Computed values

When CrO (space group C2) is calculated with r2SCAN+U, the largest atomic moment is 3.02 μB, the magnetisation is 0.00 T and the lead of parallel spins over the best other order is -162 meV per magnetic atom.
We ran DFT (r2SCAN) on MgMnO(PO4) (space group C2/c) and found that its largest atomic moment is 3.32 μB, its magnetisation is 0.00 T and its lead of parallel spins over the best other order is -4 meV per magnetic atom.
When Li3Mn(CN2)N (space group P4/nmm) is calculated with r2SCAN+rVV10, the largest atomic moment is 3.41 μB, the magnetisation is 0.00 T and the lead of parallel spins over the best other order is -873 meV per magnetic atom.
When Rb2MnSe2 (space group Ibam) is calculated with hybrid DFT (HSE06), the largest atomic moment is 4.36 μB, the magnetisation is 0.00 T and the lead of parallel spins over the best other order is -94 meV per magnetic atom.
Measurements on LiMnAs (P4/nmm) find an ordered moment of 3.72 μB (for Mn, at 1.6 K, by neutron diffraction, on a powder). We ran r2SCAN+rVV10 on LiMnAs (space group P4/nmm) and found that its largest atomic moment is 4.01 μB, its magnetisation is 0.00 T and its lead of parallel spins over the best other order is -435 meV per magnetic atom.
When NiSnO2(OH)2 (space group Fdd2) is calculated with r2SCAN+U, the largest atomic moment is 1.72 μB, the magnetisation is 0.00 T and the lead of parallel spins over the best other order is -6 meV per magnetic atom.
We ran DFT (r2SCAN) on NpBC (space group Cmcm) and found that its largest atomic moment is 2.68 μB, its magnetisation is 0.00 T, its size of the spin polarisation at Fermi level is 0.0 % and its lead of parallel spins over the best other order is -65 meV per magnetic atom.
We ran DFT-PBEsol on ThCoH3 (space group Cmcm) and found that its largest atomic moment is 0.81 μB, its magnetisation is 0.00 T, its size of the spin polarisation at Fermi level is 0.0 % and its lead of parallel spins over the best other order is -18 meV per magnetic atom.
We ran DFT-PBE on NaO3 (space group Imm2) and found that its largest atomic moment is 0.27 μB, its magnetisation is 0.00 T and its lead of parallel spins over the best other order is -6 meV per magnetic atom.
We ran r2SCAN+U on FrFeF3 (space group Ama2) and found that its largest atomic moment is 3.45 μB, its magnetisation is 0.00 T and its lead of parallel spins over the best other order is -11 meV per magnetic atom.
When MnSnS2 (space group P4/nmm) is calculated with DFT (r2SCAN), the largest atomic moment is 3.96 μB, the magnetisation is 0.00 T and the lead of parallel spins over the best other order is -483 meV per magnetic atom.
When Ti5FeSb2 (space group I4/mcm) is calculated with DFT (r2SCAN) (remark: the magnetic order is undecided), the largest atomic moment is 2.29 μB, the magnetisation is 0.21 T, the size of the spin polarisation at Fermi level is 17 % and the lead of parallel spins over the best other order is 2 meV per magnetic atom.
We ran r2SCAN+U on Zn2FeO3 (space group Imm2) and found that its largest atomic moment is 3.31 μB, its magnetisation is 0.00 T and its lead of parallel spins over the best other order is -47 meV per magnetic atom.
When Na2FeAlO4 (space group Pc) is calculated with DFT-PBE, the largest atomic moment is 3.56 μB, the magnetisation is 0.00 T and the lead of parallel spins over the best other order is -9 meV per magnetic atom.
When Mo3O3Cl11 (space group P1) is calculated with r2SCAN+U+rVV10 (remark: the magnetic order is undecided), the largest atomic moment is 0.62 μB, the magnetisation is 0.03 T and the lead of parallel spins over the best other order is 0.0 meV per magnetic atom.
When tantalum diboride (TaB2) (space group P-6m2) is calculated with DFT (r2SCAN), the largest atomic moment is 0.13 μB, the magnetisation is 0.07 T, the size of the spin polarisation at Fermi level is 56 % and the lead of parallel spins over the best other order is 14 meV per magnetic atom.